Within PBE, cubic VFeCoGe [#216] (-2.25% strain applied along the [111] axis) is found to have a lattice constant a of 5.743 Å, a density of 8.362 g/cm³, a mean distance to the nearest neighbour of 2.427 Å, a shortest distance from Ge to its first shell of neighbours of 2.435 Å, a longest distance from Ge to its first shell of neighbours of 2.504 Å and a mean transverse strain of 0.648 %. triclinic ordered Mg$_{0.25}$Zn$_{0.75}$O [#1] (42% unlike-species pairs, Cm ordering) was studied in PBEsol, where its lattice constant a equals 3.255 Å, its lattice constant b equals 5.610 Å, its lattice constant c equals 6.123 Å, its density equals 4.980 g/cm³ and its mean distance to the nearest neighbour equals 1.969 Å. Mo₃ReS₈ [No. 187] (-4.5% [1-100] uniaxial strain) was studied in PBE+D3(BJ), where its lattice constant a equals 3.047 Å, its lattice constant c equals 24.23 Å, its density equals 6.065 g/cm³, its mean distance to the nearest neighbour equals 2.370 Å, its shortest distance from S to its first shell of neighbours equals 2.365 Å and its longest distance from S to its first shell of neighbours equals 2.412 Å. orthorhombic Ru$_{3}$Ni [#71] (P = 4.5 GPa) was studied in PBEsol, where its lattice constant a equals 2.739 Å, its lattice constant b equals 4.224 Å, its lattice constant c equals 8.732 Å, its density equals 11.90 g/cm³, its mean distance to the nearest neighbour equals 2.426 Å and its shortest distance from Ni to its first shell of neighbours equals 2.396 Å. Within PBEsol, gamma-TiCu [P4/nmm] (at 4 GPa) is found to have a lattice constant a of 3.049 Å, a lattice constant c of 5.798 Å, a density of 6.866 g/cm³, a mean distance to the nearest neighbour of 2.544 Å, a shortest distance from Ti to its first shell of neighbours of 2.584 Å and a longest distance from Ti to its first shell of neighbours of 3.101 Å. As measured, TiCu (B11, P4/nmm) at ambient pressure has a = 3.12, c = 5.92 Å. As measured, TiCu (amorphous) at ambient pressure has a density of 6.25 g/cm³. Within PBE, karrooite (MgTi$_{2}$O$_{5}$) is found to have a lattice constant a of 3.755 Å, a lattice constant b of 9.814 Å, a lattice constant c of 10.12 Å, a density of 3.565 g/cm³, a mean distance to the nearest neighbour of 1.900 Å and a shortest distance from O to its first shell of neighbours of 1.814 Å. Experimentally, it has a = 3.745, b = 9.728, c = 9.99 Å (diffraction, on the paper's own axes) and a density of 3.58 g/cm³. Sm2CoO4 [Cmce] was studied in PBE+U, where its lattice constant a equals 5.345 Å, its lattice constant b equals 12.05 Å and its lattice constant c equals 5.724 Å. Within PBEsol, W3MoSi8 [C2/m] (at 2 GPa) is found to have a lattice constant a of 12.36 Å, a lattice constant b of 3.193 Å, a lattice constant c of 8.435 Å, a density of 9.090 g/cm³, a mean distance to the nearest neighbour of 2.589 Å and a shortest distance from W to its first shell of neighbours of 2.602 Å. Within PBE, rhombohedral SnSiWO$_{6}$ [#146] (+1.5% strain applied along the [0001] axis) is found to have a lattice constant a of 5.462 Å, a lattice constant c of 14.05 Å, a density of 5.854 g/cm³, a mean distance to the nearest neighbour of 1.860 Å, a shortest distance from O to its first shell of neighbours of 1.804 Å and a longest distance from O to its first shell of neighbours of 1.871 Å. tetragonal ordered Ge$_{0.2}$Sn$_{0.8}$S$_{0.4}$Te$_{0.6}$ [#107] (P = 0.5 GPa) was studied in r2SCAN, where its lattice constant a equals 4.316 Å, its lattice constant c equals 30.78 Å, its density equals 5.761 g/cm³, its mean distance to the nearest neighbour equals 2.798 Å, its shortest distance from Te to its first shell of neighbours equals 2.958 Å and its longest distance from Te to its first shell of neighbours equals 3.661 Å. CuAu-I ordered In$_{0.5}$Ga$_{0.5}$As [#115] (+1.5% (001) biaxial strain) was studied in PBE, where its lattice constant a equals 4.277 Å, its lattice constant c equals 5.910 Å, its density equals 5.135 g/cm³, its mean distance to the nearest neighbour equals 2.569 Å, its shortest distance from Ga to its first shell of neighbours equals 2.537 Å and its longest distance from Ga to its first shell of neighbours equals 2.537 Å. orthorhombic K$_{2}$PdBr$_{3}$Cl [#38] was studied in PBEsol, where its lattice constant a equals 4.242 Å, its lattice constant b equals 10.01 Å, its lattice constant c equals 10.49 Å, its density equals 3.427 g/cm³ and its mean distance to the nearest neighbour equals 2.619 Å.